DFT results

At the a learned potential (on structures that it relaxed and DFT didn't) level, Li2HgSiSe4 (space group #121) (ion: Li, by: vacancy, directions: 1) shows a ML-potential V_Li hopping barrier E_mig for the easiest percolating pathway of 0.55 eV. At the r2SCAN+rVV10 level, the (110) surface of Pb4(CO3)Cl6·H2O (space group P21/m) shows a semi-local DFT ionization potential (IP) of 7.32 eV and an electron affinity χ from a semilocal functional of 3.38 eV. At the DFT-r2SCAN level, an YMgAu(21-31) slab (space group #189) shows a surface formation energy of 1.16 J/m^2. Measurements on Ni (Fm-3m) find a volume of 10.94 Å³/atom (diffraction). According to r2SCAN+rVV10, fcc nickel (no spin) has a volume of 10.3 A^3/atom.